DFT results

According to DFT-HSE06, MgNb2O6 [C2/m] has a calculated minimum direct energy gap of 5.50 eV. In experiments on MgNb2O6 (Pbcn), the optical gap is 4.2 eV (single crystal, 15 K, optical absorption edge).
According to DFT-r2SCAN, LiZnGe [No. 187] has a D_calc of 4.99 g/cm^3, an energy relative to competing phases of -7 meV/atom, an E_coh per atom of 2.58 eV/atom and a DOS(E_F) of 0.16 per eV per atom.
At the r²SCAN+U level, V2Mo2O11 [No. 15] shows a calculated electronic band gap of 2.42 eV.
At the DFT-PBEsol level, YMnSi [P4/nmm] (remark: the magnetic order is undecided) shows a maximum local magnetic moment of 1.87 μ_B, a saturation magnetisation μ_0M_s of 0.40 T, a magnitude of the spin polarisation of the Fermi-level density of states of 51 % and an energy gain of the FM state over the most stable alternative spin configuration of 0.0 meV per magnetic atom.
According to r²SCAN+rVV10, DyCr4Al8 [No. 139] has a D_calc of 4.66 g/cm^3, an energy relative to competing phases of -1 meV/atom and a DOS(E_F) of 0.28 per eV per atom.
According to DFT-HSE06, Mo2O3 [No. 127] has a calculated electronic band gap of 0.00 eV.
At the DD-r²SCANH with spin-orbit coupling level, ordered MgTe0.75S0.25 [No. 25] shows a calculated electronic band gap of 3.29 eV.
At the DFT-r2SCAN level, ZnIn2GeN4 [No. 7] shows an electron DOS mass of 0.11 m0, a valence-band DOS effective mass of 1.27 m0, a smallest splitting between the lowest and next conduction bands near the conduction band minimum of 2.70 eV, a smallest principal value of the conduction-band effective mass tensor of 0.11 m0, an electron effective mass in the heaviest direction of 0.12 m0 and an absolute CBM offset between spin channels of 0.00 eV.
At the DFT-r2SCAN level, a (001) slab of ZrZn2Ga [No. 123] (remark: on the ZrGa side of (001), with the saddle 0.23 eV below the gas) shows a dissociative adsorption barrier of gas-phase H2O (r2SCAN) of 0.00 eV.
At the PBE0 level, Hf12Sn3TcO32 [No. 5] shows an average volume per atom of 12.1 Å3/atom.
According to DFT-r2SCAN, a (103) slab of CeCu2Ge2 [No. 139] has a H2O adsorption energy (r2SCAN) of -0.71 eV, a NH3 adsorption energy (r2SCAN) of -0.88 eV and a H2O adsorption energy minus NH3 adsorption energy with the r2SCAN meta-GGA functional of 0.17 eV.
According to DFT-r2SCAN, NaNdTiO4 [P4/nmm] has a ΔE_f of -3.22 eV/atom.